Zr2Ga (I4/mcm): calculated and measured properties

Formation energy
- calculated, revTPSS: -0.549 eV/atom
- calculated, PET-OMAD-S (machine-learned potential): -0.504 eV/atom
- calculated, HSEsol: -0.54 eV/atom
- calculated, DFT-LDA: -0.535 eV/atom
- calculated, TM: -0.556 eV/atom
- calculated, PBE0: -0.526 eV/atom
- calculated, PBE+D3: -0.507 eV/atom
- calculated, DFT (PBEsol): -0.509 eV/atom
- calculated, HSE06 hybrid DFT: -0.524 eV/atom
- calculated, optB88-vdW: -0.458 eV/atom
- calculated, r2SCAN meta-GGA: -0.53 eV/atom
- calculated, SCAN: -0.568 eV/atom
- calculated, r2SCANh: -0.545 eV/atom
- calculated, DFT (PBE): -0.471 eV/atom
- experiment: -160.2 kJ/mol, or -0.5535 eV/atom (formation enthalpy, powder, high-temperature direct synthesis calorimetry)

Band gap
- calculated, HISS: 0.00 eV
- calculated, WC: 0.00 eV
- calculated, TPSS: 0.00 eV
- calculated, optB86b-vdW: 0.00 eV
- calculated, HSE06 hybrid DFT: 0.00 eV
- calculated, r2SCAN meta-GGA: 0.00 eV
- calculated, v2-sregTM: 0.00 eV
- calculated, LAK: 0.00 eV
- calculated, DFT (PBE): 0.00 eV
- calculated, DFT (PBEsol): 0.00 eV
- calculated, TM: 0.00 eV
- calculated, DFT-LDA: 0.00 eV
- calculated, optB88-vdW: 0.00 eV
- calculated, r2SCAN+SOC: 0.00 eV
- experiment: 0 eV (C16, a metal, no gap)

Volume
- calculated, rev-vdW-DF2: 20.09 Å³/atom
- calculated, DFT (PBE): 20.47 Å³/atom
- calculated, PET-OMAD-S (machine-learned potential): 19.7 Å³/atom
- calculated, PET-OMATPES (a learned potential that was trained on r2SCAN), at its own relaxed structure and not DFT's: 20.33 Å³/atom
- calculated, r2SCAN+D3: 20.02 Å³/atom
- calculated, PBE0: 20.33 Å³/atom
- calculated, r2SCAN-L: 20.37 Å³/atom
- calculated, B3LYP: 20.87 Å³/atom
- calculated, SCAN: 20.22 Å³/atom
- calculated, DFT-LDA: 19.15 Å³/atom
- calculated, HSE06 hybrid DFT: 20.33 Å³/atom
- calculated, DFT (PBEsol): 19.71 Å³/atom
- calculated, r2SCAN+D4: 20.23 Å³/atom
- calculated, HISS: 20.37 Å³/atom
- experiment: 20.39 Å³/atom (diffraction)

Lattice constant c
- calculated, DFT (PBEsol): 5.397 Å
- calculated, HSE06 hybrid DFT: 5.425 Å
- calculated, BEEF-vdW: 5.452 Å
- calculated, vdW-DF-cx: 5.391 Å
- calculated, DFT-LDA: 5.367 Å
- calculated, revTPSS: 5.394 Å
- calculated, BLYP: 5.535 Å
- calculated, SCAN: 5.421 Å
- calculated, r2SCAN-L: 5.429 Å
- calculated, r2SCAN meta-GGA: 5.432 Å
- calculated, DFT (PBE): 5.446 Å
- calculated, PBE0: 5.42 Å
- calculated, r2SCAN+rVV10: 5.427 Å
- calculated, r2SCAN+D4: 5.432 Å
- experiment: 5.443 Å (CuAl2 type)
- experiment: 5.437 Å (diffraction)

Superconducting temperature
- calculated, r2SCAN, by Allen and Dynes formula: 1.9 K
- calculated, isotropic Eliashberg theory in PBEsol: 1.6 K
- calculated, anisotropic Eliashberg theory in PBEsol: 1.8 K
- calculated, r2SCAN meta-GGA: 1.7 K
- calculated, anisotropic Eliashberg theory in r2SCAN: 2.2 K
- calculated, r2SCAN, by McMillan's formula: 1.8 K
- calculated, isotropic Eliashberg theory in r2SCAN: 2.1 K
- experiment: 0.38 K (C16)

Lattice constant a
- calculated, DFT (PBE): 6.714 Å
- calculated, r2SCAN meta-GGA: 6.703 Å
- calculated, PBE0: 6.709 Å
- calculated, vdW-DF3-opt2: 6.663 Å
- calculated, optB88-vdW: 6.694 Å
- calculated, MS2: 6.676 Å
- calculated, DFT-LDA: 6.545 Å
- calculated, DFT (PBEsol): 6.623 Å
- calculated, SCAN: 6.69 Å
- calculated, HSEsol: 6.644 Å
- calculated, BLYP: 6.787 Å
- calculated, r2SCAN0: 6.705 Å
- calculated, revPBE: 6.753 Å
- calculated, HSE06 hybrid DFT: 6.703 Å
- experiment: 6.708 Å (diffraction)